At the DFT (r2SCAN) level, MoWC₂ [P6̄m2] shows a calculated density of 12.15 g/cm³, a mean nearest-neighbour distance of 2.196 Å, a lattice parameter a of 2.911 Å, a length of lattice vector c of 5.656 Å and an average nearest-neighbor distance at the 6-coordinate W site of 2.196 Å.

According to TASK, Al₃B₂Sb₅ [I4̄m2] has a harmonic average of the effective mass of holes over crystal directions of 0.202 mₑ.

At the DFT-PBEsol level, AlSiO₃ [P3̄1m] ((0001) plane strained biaxially by +1%) shows an atomic volume of 11.0 Å3/atom.

At the DFT (r2SCAN) level, MgMnCoPt [F4̄3m] shows an atomic volume of 14.2 Å3/atom.

According to LAK, Fe₄SnC₂Se [P6̄m2] has a theoretical energy gap of 0.00 eV.

According to DFT-PBEsol, SnGa₄S₇ [Pc] (+2% biaxial (001) strain at constant perpendicular cell length) has an average electron effective mass of 0.34 mₑ.

According to DFT (r2SCAN), Pd₂AuIn [P4/mmm] has a bulk modulus B of 154 GPa.

At the DFT (r2SCAN) level, IrSn2 [Fm-3m] (-1.5% biaxial strain in the (110) plane) shows an atomic volume of 21.3 Å3/atom. Experiment gives unstrained IrSn2 (Fm-3m) a volume of 21.22 Å³/atom (diffraction).

According to DFT-PBEsol, Os3Si [Fm-3m] has an atomic volume of 13.7 Å3/atom.

According to DFT-PBEsol, Zr₂FeIr₂CoAl₂ [P4̄m2] (using the Ti₂FeIr₂CoAl₂ cell parameters) has a DOS within ~0.2 eV of E_F of 0.360 states/eV per atom, an electron spin polarization in an energy window around E_F of -8.78 % and a maximum site-projected spin moment of 0.758 Bohr magnetons.

According to PBEsol+DMFT, Mn3FeAl4 [P4/mmm] has a max. long-lived d moment (PM state) of 2.109 Bohr magnetons and a largest equal-time local magnetic moment of any d shell of 2.656 Bohr magnetons.

At the PBEsol+DMFT level, MgNi₂O₃ [Cmmm] shows a max. long-lived d moment (PM state) of 1.789 Bohr magnetons and a largest equal-time local magnetic moment of any d shell of 1.850 Bohr magnetons.

According to PET-MAD-S 1.6 (machine-learned potential), YLuAl2O6 [P-3m1] (+2% uniaxial strain along [1-100], other dimensions held) has a ΔE vs. the undeformed cell of 3.796 meV/atom and an axial stress under uniaxial loading (tensile positive) of 5.205 GPa.

According to MACE-MPA-0 (machine-learned potential), Si₃Ge₅ [R3m] ((0001) plane strained biaxially by -1.5%) has a ΔE vs. the undeformed cell of 5.649 meV/atom and an average of the two in-plane principal stresses (tension taken as positive) of -2.783 GPa.

At the DFT (r2SCAN) level, Ta4Ga3Al [Pmm2] (+0.5% uniaxial strain along [001]) shows a lattice parameter a of 3.463 Å, a lattice parameter b of 3.764 Å, a length of lattice vector c of 9.988 Å, a calculated density of 12.24 g/cm³, a mean nearest-neighbour distance of 2.529 Å and a minimum distance from Ga to its nearest neighbors of 2.422 Å.

According to DFT (r2SCAN), Ge₅SnSe₄Te₂ [Pmm2] has a DOS within ~0.4 eV of E_F of 0.288 states/eV per atom.